Calculated properties

| Crystal | Symmetry | Method | Compression modulus [GPa] | lab value |
|---|---|---|---|---|
| MoN₃Zr₂ | P-62m | r2SCAN | 252 | - |
| bismuth selenide (Bi₂Se₃) | Pnnm | r2SCAN+rVV10 | 32 | Bi2Se3 (rhombohedral tetradymite, R-3m): bulk modulus = 53 GPa (300 K, high-pressure powder XRD) |